Simulation summary

| compound | symmetry | experimental value | theory | volume [Å³/atom] |
|---|---|---|---|---|
| rock-salt LiBr | Fm-3m | volume 20.81 Å³/atom (diffraction) | r²SCAN | 20.6 |
| Pd2B | No. 58 | volume 12.47 Å³/atom (diffraction) | r²SCAN | 12.7 |
| double perovskite Ba2LuIrO6 | - | - | r²SCAN | 14.2 |
| CeRuAsO | No. 129 | - | r²SCAN | 17.2 |
| In2F3 | No. 12 | - | r²SCAN | 18.0 |
| Ba3FeNb2O9 | No. 12 | - | r²SCAN+U | 13.9 |
| PdAsSe | No. 198 | volume 18.87 Å³/atom (diffraction) | r²SCAN | 19.3 |
| NaCu3Ru4O12 | Im-3 | volume 10.16 Å³/atom (diffraction) | r²SCAN | 10.1 |
| TaVC2 | No. 166 | - | r²SCAN | 10.1 |
| CaRh2P2 | No. 139 | - | r²SCAN | 15.6 |
| SrCoAs2O7 | No. 14 | volume 13.77 Å³/atom (297 K, diffraction) | r²SCAN+U | 13.8 |
| In2Se3 | No. 44 | In2Se3 (R-3m): volume 27.85 Å³/atom (diffraction) | r²SCAN+rVV10 | 29.0 |
| ScAl3C3 | No. 194 | volume 11.68 Å³/atom (diffraction) | r²SCAN | 11.6 |
| CdBe4Te5 | I-4m2 | - | r²SCAN+rVV10 | 24.6 |
| NbVO4 | No. 12 | - | r²SCAN+U | 12.8 |
| CuCrP2Se6 | C2 | - | r²SCAN+rVV10 | 22.2 |
| ordered BaHf0.75Ti0.25O3 | No. 38 | - | r²SCAN | 14.2 |
| RbSmO2 | No. 166 | volume 18.23 Å³/atom (diffraction) | r²SCAN | 18.2 |
| Cs2Ag2TiS4 | No. 132 | volume 27.35 Å³/atom (153 K, diffraction) | r²SCAN+rVV10 | 27.2 |
| GaZr4N3 | P63/mmc | - | r²SCAN | 14.1 |
| Cu2GaAlSe4 | I-42m | - | r²SCAN | 21.7 |
| Cd4BeSe5 | No. 82 | - | r²SCAN+rVV10 | 25.6 |
| SrCu2F8 | No. 97 | - | r²SCAN | 14.6 |
| ilmenite-type TlSbO3 | No. 148 | TlSbO3 (P6322): volume 17.40 Å³/atom (diffraction) | r²SCAN+rVV10 | 17.2 |
| PbZrO4 | No. 88 | - | r²SCAN | 12.2 |
| Fe12O13 | No. 1 | - | r²SCAN+U | 10.4 |
| La2MoO6 | I-42m | volume 14.85 Å³/atom (diffraction) | r²SCAN | 16.6 |
| NaH3Se2O6 | No. 14 | - | r²SCAN | 12.0 |
| TeSe2 | No. 164 | - | r²SCAN+rVV10 | 27.4 |
| BaZr2O5 | No. 12 | - | r²SCAN | 15.2 |
| K2GeAs2 | No. 72 | volume 30.58 Å³/atom (diffraction) | r²SCAN+rVV10 | 30.2 |
| Sr3CoN3 | No. 176 | - | r²SCAN | 18.9 |